Calculated properties

At the LDA level, alpha-quartz GeO2 in P3221, #154 shows a lattice constant a of 4.889 Å and a lattice constant c of 5.626 Å. In the lab, GeO2 (P3221) shows a = 4.972, c = 5.648 Å (quartz type).

According to LDA, Ti replacing Sc (Ti_Sc) in ScZnAlO4 in R3m, #160 (sublattice concentration 1/4) has a lattice constant a of 3.169 Å, a lattice constant c of 25.12 Å, a mean distance from the doped site to its 6 nearest neighbours of 2.042 Å and a change in volume per atom of -0.903 %.

At the GGA-PBEsol level, FeSb in Cmcm shows a lattice constant a of 3.965 Å, a lattice constant b of 6.816 Å and a lattice constant c of 4.974 Å.

At the r²SCAN level, Cd replacing Al (Cd_Al) in AlBN2 in Pmc21, #26 (sublattice concentration 1/8) shows a lattice constant a of 2.815 Å, a lattice constant b of 5.096 Å, a lattice constant c of 4.608 Å, a mean distance from the doped site to its 4 nearest neighbours of 2.100 Å and a change in volume per atom of 2.750 %.

At the GGA-PBE level, MnP-type NiSi in Pnma shows a lattice constant a of 5.143 Å, a lattice constant b of 3.391 Å, a lattice constant c of 5.602 Å, a density of 5.899 g/cm³, a mean distance to the nearest neighbour of 2.287 Å and a shortest distance between two atoms of 2.287 Å. Experiment gives NiSi (Pnma) a = 5.173, b = 3.338, c = 5.605 Å (diffraction, on the paper's own axes) and a density of 5.86 g/cm³ (B31 (MnP type)).

According to GGA-PBE, wurtzite CuBr has a lattice constant a of 4.039 Å, a lattice constant c of 6.645 Å, a density of 5.074 g/cm³, a mean distance to the nearest neighbour of 2.476 Å and a mean distance from Br to its 4 nearest neighbours of 2.480 Å. Measurements on it find a = 4.06, c = 6.66 Å (wurtzite, 298 K). Measurements on CuBr (zincblende, F-43m) find a density of 5.169 g/cm³ (single crystal, 300 K, X-ray density).

At the GGA-PBE level, InBP2 in P3m1, #156 shows a lattice constant a of 3.653 Å, a lattice constant c of 6.360 Å, a density of 4.237 g/cm³, a mean distance to the nearest neighbour of 2.142 Å and a shortest distance between two atoms of 1.959 Å.

According to rev-vdW-DF2, ScGeSbTe4 in R3m has a lattice constant a of 4.188 Å and a lattice constant c of 41.20 Å.

At the GGA-PBEsol level, Sn replacing Ga (Sn_Ga) in BeTa3Ga in C2/m, #12 (sublattice concentration 1/6) shows a lattice constant a of 9.529 Å, a lattice constant b of 9.515 Å, a lattice constant c of 3.366 Å, a mean distance from the doped site to its 9 nearest neighbours of 2.735 Å and a change in volume per atom of 1.596 %.

According to GGA-PBE, Si replacing As (Si_As) in ZnSnPAs in Pmm2, #25 (25% Si substitution) has a lattice constant a of 4.045 Å, a lattice constant b of 4.127 Å, a lattice constant c of 5.863 Å, a mean distance from the doped site to its 4 nearest neighbours of 2.506 Å and a change in volume per atom of -0.708 %.

At the GGA-PBEsol level, In2Si2O7 in C2/m shows a lattice constant a of 6.634 Å, a lattice constant b of 8.658 Å and a lattice constant c of 4.732 Å. Measurements on it find a = 6.626, b = 8.604, c = 4.707 Å (single crystal, 300 K, single-crystal X-ray diffraction, on the paper's own axes).

At the GGA-PBE level, β-Ga2O3 in C2/m, #12 shows a lattice constant a of 12.47 Å, a lattice constant b of 3.088 Å, a lattice constant c of 5.883 Å, a density of 5.657 g/cm³, a mean distance to the nearest neighbour of 1.890 Å and a β of the conventional cell of 103.7 °. When it is measured, a = 12.214, b = 3.037, c = 5.798 Å (beta (monoclinic), on the paper's own axes) and the density is 5.88 g/cm³ (beta).